Simulation summary

formula  symmetry  system  experiment  theory  remark  result
Sn2Cd2NAs3  C2, #5  -  -  SOGGA  -  VRH shear modulus G 24.15 GPa; aggregate Young's modulus Y (VRH) 64.67 GPa; ν_VRH 0.339; speed of sound (longitudinal, polycrystalline) 4.037 km/s; isotropic aggregate V_S 1.991 km/s; Debye temperature derived from elastic moduli 231.1 K
AuCNS  R3m  -  -  DFT (r2SCAN)  -  mass per unit volume 4.992 g cm⁻³; average nearest-neighbor distance 1.515 angstrom; unit-cell edge length a 4.079 angstrom; unit-cell edge length c 17.66 angstrom; mean distance between the Au site and its first-shell neighbors 2.080 angstrom
FeMnSe2  P-4m2, #115  -  -  rVV10  -  density of states within about 0.2 eV of the Fermi energy 0.714 states/eV per atom; mean Fermi velocity ⟨v_F⟩ 2.698 10⁵ m/s; near-E_F spin polarization 15.95 %; maximum atom-resolved spin moment 1.891 Bohr magnetons
Hg2SnTl2Te4  C2/m, #12  -  -  DFT (LDA)  -  calculated band-gap energy 0.00 eV
W2ZnMo3V6  Immm, #71  -  -  WC  -  density of states within about 0.4 eV of the Fermi energy 0.816 states/eV per atom
AuNiTe  F-43m, #216  -  -  DFT (PBEsol)  -  lowest Γ-point phonon frequency excluding acoustic modes (imaginary reported as negative) 100.2 cm-1
Ca5SrTe6  C2/m, #12  -  -  DFT (r2SCAN)  -  V/N 33.3 Å³ per atom
RhAg  P-3m1  on the lattice of RhPd  -  rSCAN  -  density of states within about 0.2 eV of the Fermi energy 1.014 states/eV per atom; mean Fermi velocity ⟨v_F⟩ 3.644 10⁵ m/s
Rh2HfSc2  P-3m1, #164  -  -  DFT (PBEsol)  -  bulk modulus B_0 123 GPa
HgZnAg8Sr2  P-6m2, #187  -  -  BLYP  -  V/N 24.2 Å³ per atom
Al3GaP2Sb2  R3m, #160  +1.2% shear strain between [11-20] and [1-100]  -  GAM  without LO-TO splitting  top zone-centre optical mode 420 cm-1
CuAuCdSnTe4  I-4  -  -  PET-OMAD-S (machine-learned potential)  without LO-TO splitting  top zone-centre optical mode 177 cm-1
2H-molybdenum ditelluride  P63/mmc, #194  -3% biaxial strain in the (0001) plane  unstrained MoTe2 (2H, P63/mmc): band gap 0.88 eV (300 K, infrared measurement at ambient conditions)  DD-r2SCANH  -  calculated band-gap energy 1.06 eV
Cu3W  Pm-3m, #221  -  -  N12  -  density of states within about 0.2 eV of the Fermi energy 1.667 states/eV per atom; mean Fermi velocity ⟨v_F⟩ 2.023 10⁵ m/s; maximum atom-resolved spin moment 0.000 Bohr magnetons
SbAsO4  I41md, #109  -  -  DFT (PBEsol)  -  calculated direct band gap 1.766 eV
CdRh2Pt  Cmmm, #65  -  -  HSE03  -  density of states within about 0.2 eV of the Fermi energy 0.690 states/eV per atom; mean Fermi velocity ⟨v_F⟩ 5.402 10⁵ m/s
ordered Ga0.5Al0.5N  P4/nmm, #129  at 2 GPa  -  DFT (r2SCAN)  -  lowest Γ-point phonon frequency excluding acoustic modes (imaginary reported as negative) 163.4 cm-1; κ_l,avg (300 K) 22.17 W/mK; κ_ph(300 K) perpendicular to the c axis 24.27 W/mK; κ_L,c(300 K) 17.97 W/mK; mean phonon thermal conductivity κ_ph at 300 K, excluding phonon-isotope scattering 22.31 W/mK
CrTi2H2  I4/mmm, #139  -  -  DFT (LDA)  -  V/N 9.4 Å³ per atom
rock-salt PbTe  Fm-3m  +2.25% uniaxial strain along [110], other dimensions held  -  N12  -  strain energy E_s 3.455 meV per atom; axial stress under uniaxial loading (tensile positive) 1.499 GPa
ordered In0.25Ga0.75As  Pmm2, #25  +0.5% biaxial strain in the (010) plane  -  HISS  without LO-TO splitting  top zone-centre optical mode 275 cm-1
Bi2Te3-type diindium tritelluride  -  +1.2% uniaxial strain along [0001]  unstrained In2Te3 (F-43m): volume 35.18 Å³/atom (diffraction)  rVV10  -  V/N 32.4 Å³ per atom
K2YTlI6  R3  -  -  r2SCAN+D3(BJ)-ATM  -  effective mass of electrons 0.88 m0
Nb2Ge  P4/nmm, #129  -  -  DFT (r2SCAN)  -  density of states within about 0.2 eV of the Fermi energy 0.510 states/eV per atom; directionally averaged bare plasma frequency 4.428 eV; in-plane Drude plasma frequency 4.771 eV; c-axis unscreened plasma energy 3.645 eV; orientation-averaged ρλ product 13.57 10⁻¹⁶ Ω m²; in-plane ρλ product 12.41 10⁻¹⁶ Ω m²
Hf5Pt3  P-4m2  on the lattice of Ti5Pt3  -  DFT (PBEsol)  -  lowest Γ-point phonon frequency excluding acoustic modes (imaginary reported as negative) 99.37 cm-1
CoCuP  P4/nmm, #129  -  -  PET-OMat-S (machine-learned potential)  doubtful: the cell is unstable against strain in DFT  VRH shear modulus G 29.45 GPa; aggregate Young's modulus Y (VRH) 83.13 GPa; elastic constant C11 223.0 GPa; elastic constant C12 98.41 GPa; elastic constant C13 119.5 GPa; elastic constant C33 306.7 GPa
1T-platinum(IV) sulfide  P-3m1, #164  +1.12% shear strain between [1-100] and [0001]  PtS2 (P-3m1): highest zone-centre phonon 343 cm⁻¹ (film, Raman)  MACE-MPA-0+D3(BJ) (machine-learned potential)  without LO-TO splitting  top zone-centre optical mode 325 cm-1
NbTaAsP  Imm2, #44  -  -  DFT (PBEsol)  -  bulk modulus B_0 197 GPa
ilmenite-type calcium tin oxide  -  -3% uniaxial strain along [11-20], other dimensions held  -  MACE-MPA-0 (machine-learned potential)  without LO-TO splitting  top zone-centre optical mode 605 cm-1
stannite-type silver zinc tin sulfide  -  -  -  BEEF-vdW  -  V/N 24.2 Å³ per atom
Sn2Cd2AsSb3  C2, #5  -  -  SCAN  doubtful: it includes the strain energy of another functional's geometry  formation energy from the elements -0.05 eV per atom
GeSi2C2Sn  P3m1  +1.8% shear strain between [1-100] and [11-20]  -  DFT (r2SCAN)  doubtful  directionally averaged bare plasma frequency 2.481 eV
LaTiBiO6  P312  on the lattice of LaZrBiO6  -  DFT (PBEsol)  without LO-TO splitting  top zone-centre optical mode 586 cm-1